DFT results

We ran MACE-MPA-0 (machine-learned potential) on Bi2 Li4 Sr1 (No. 12) and found that its volume per atom is 24 Å³ per atom. We ran HSE06 on Cu1 In1 Se3 Sr1 (No. 11) and found that its volume per atom is 25 Å³ per atom. We ran r²SCAN on Au1 V2 (No. 69) and found that its volume per atom is 15 Å³ per atom. In the lab, GeO2 (P3121) shows a volume of 13.53 Å³/atom (diffraction). When alpha-quartz GeO2 (P3121) is calculated with MACE-MPA-0 (machine-learned potential), the volume per atom is 14 Å³ per atom. We ran r²SCAN on Cd4 Hg1 S6 Zn1 (No. 8) and found that its volume per atom is 24 Å³ per atom. We ran MACE-MPA-0 (machine-learned potential) on Ti2V2C3 (C2/m) and found that its volume per atom is 11 Å³ per atom. When FePd3Cu (Cmcm) is calculated with r²SCAN, the volume per atom is 14 Å³ per atom. When Ac1 O6 Sc1 Te1 (No. 149) is calculated with r²SCAN, the volume per atom is 15 Å³ per atom.